Crystal  Space group  Case  Method  Mean atomic volume [A^3/atom]  experiment
BaZnBiH  P3m1  -  hybrid DFT (HSE06)  25  -
ordered ZrTe0.5Se0.5  P21/c  2/2 SL  DFT (r2SCAN)  23  -
HfTiTe3  P21/m  -  DFT (PBEsol)  25  -
InAsSSe2  P3m1  -  r²SCAN+rVV10  23  -
3R-niobium disulfide  -  -  r²SCAN+rVV10  20  -
Y3PSb2  I4/mmm  -  DFT-LDA  26  -
Ca4CdPb2  R-3m  -  DFT (PBEsol)  31  -
CrPt  P4/mmm  -  optB86b-vdW  13  -
SnSi3  I-42d  -  SCAN  23  -
Fe2CoNi2Ir7  Cmmm  1 + 1 superlattice  DFT (PBEsol)  13  -
LiScS2  P3m1  -  vdW-DF2  19  -
A15 Mo3Pt  Pm-3n  -  DFT (r2SCAN)  16  volume 15.50 Å³/atom (diffraction)